Task: estimate the GGA-PBE result for AlInS3 (space group Cm, #8).
Answer: directionally averaged hole effective mass (harmonic mean) 1.028 mₑ

Task: estimate the SevenNet-l3i5 (machine-learned potential) result for Cs2CdF4 (space group I4/mmm).
Answer: average volume per atom 22.3 Å³ per atom

Q: What does GGA-PBEsol give for an As-on-Pb substitution (As_Pb) (6-fold site) in shandite-type Pb2Pd3S2 (25% As substitution)?
A: The a is 5.978 Å, the lattice constant c is 13.29 Å, the ⟨d⟩ from the doped site to its 6 NNs is 2.629 Å and the ΔV/V (per-atom volumes) is -2.589 %.

Q: What does GGA-PBEsol give for a Sn-on-Sb substitution (Sn_Sb) (next to 1 Al and 3 In) in ordered In0.4Al0.6Sb0.4As0.6 (space group Cm, #8) (site fraction 1/6) (remark: doubtful: the moment doesn't fit the electron count, so bands are partly filled on this k-mesh)?
A: The total spin moment m_s of the cell is 0.556 μ_B and the highest spin magnetic moment among all atomic sites is 0.081 μ_B.

Task: estimate the rSCAN result for Sn at a substitutional site (Sn_In) (site 2 of 2) in In (space group P63/mmc, #194) (25% Sn substitution).
Answer: DOS near E_F (about ±0.4 eV) 0.453 states/eV per atom

Q: What does GGA-PBE give for Nb3AsP2 (space group Imm2, #44) (remark: doubtful: it includes the strain energy of another functional's geometry)?
A: The E_f is -0.92 eV/atom.

Q: What does vdW-DF-cx give for Al4Ni3(001) surface (space group C2/m, #12) (d_slab = 4.5 Å)?
A: The workfunction is 4.23 eV.

Q: What does GGA-PBEsol give for Ti2MnBe (space group Fm-3m)?
A: The DOS near E_F (about ±0.4 eV) is 0.651 states/eV per atom.

Q: What does r²SCAN+rVV10 give for PbCa2O4(010) surface (space group Pbam, #55) (d_slab = 19.8 Å)?
A: The ionization potential is 5.18 eV.

Q: What does GGA-PBEsol give for GeSb2Se4(11-20) surface (space group R-3m, #166) (d_slab = 9.7 Å)?
A: The surface energy per unit area is 0.19 J/m^2.

Q: What does vdW-DF2 give for CrCuS2(11-20) surface (space group R3m, #160) (d_slab = 3.5 Å)?
A: The magnetic moment is 0.75 μB per atom.

Q: What does LAK give for Ni9PtFe2 (space group P-3m1, #164)?
A: The DOS near E_F (about ±0.4 eV) is 0.686 states/eV per atom, the DOS spin polarization near E_F is -59.20 % and the highest spin magnetic moment among all atomic sites is 3.253 μ_B.

Task: estimate the r2SCAN meta-GGA result for MoW2TaN4 (space group P3m1, #156) (remark: doubtful: it includes the strain energy of another functional's geometry).
Answer: E_f -0.53 eV/atom

Q: What does HSE06@PBE give for Cl substituting for S in GeSiS4 (space group I-4) (1 in 20)?
A: The calculated largest gap near E_F is 1.230 eV, the calculated energy of the lowest unoccupied state relative to the highest occupied state is 1.063 eV, the total spin moment m_s of the cell is 1 μ_B and the highest spin magnetic moment among all atomic sites is 0.167 μ_B.

Q: What does r²SCAN+rVV10 give for a N-on-O substitution (N_O) (site 2 of 3) in TiSi3O8 (space group Immm, #71) (site fraction 1/24)?
A: The calculated energy of the lowest unoccupied state relative to the highest occupied state is 1.540 eV.

Task: estimate the r2SCAN meta-GGA result for C40 WSi2.
Answer: average volume per atom 13.4 Å³ per atom
When WSi2 (I4/mmm) is measured, the volume is 13.48 Å³/atom (diffraction).

Task: estimate the GGA-PBEsol result for Pb3SeTe2(110) surface (space group I4/mmm, #139) (d_slab = 12.7 Å).
Answer: ionization potential 4.58 eV

Q: What does PET-OMat-S+D3(BJ) (machine-learned potential) give for an As-on-Te substitution (As_Te) (site 1 of 6) in Bi3SbTe6 (space group Cm, #8) (site fraction 1/18)?
A: The substitution energy is 0.69 eV.

Q: What does WC give for ε-SnCu3(100) surface (space group Pmmn, #59) (d_slab = 4.3 Å)?
A: The surface energy per unit area is 1.36 J/m^2.

Task: estimate the GGA-PBE result for a two-dimensional (2D) nanosheet of ordered BiSbSe0.5Te0.5S2.
Answer: highest phonon frequency at q = 0 for the cell used in the calculation 255.2 cm⁻¹ and alloy formation energy referenced to the corresponding Bi2Sb2SeTe5 and Bi2Sb2SeS5 sheets -6.650 meV/atom

Q: What does GGA-PBEsol give for FeMnP2 (space group Pmn21, #31)?
A: The E_f is -0.76 eV/atom.

Task: estimate the DFT-LDA result for a sheet of PbSb2Te4 (space group R-3m) (2 layers).
Answer: electron affinity (EA) 4.65 eV

Q: What does GGA-PBEsol give for SnFe3(0001) surface (space group P63/mmc, #194) (d_slab = 6.4 Å)?
A: The highest spin magnetic moment among all atomic sites is 2.362 μ_B.

Task: estimate the GLLB-SC result for ordered Sn0.5Ge0.5S (space group Pmc21, #26).
Answer: calculated direct gap E_g,dir 1.807 eV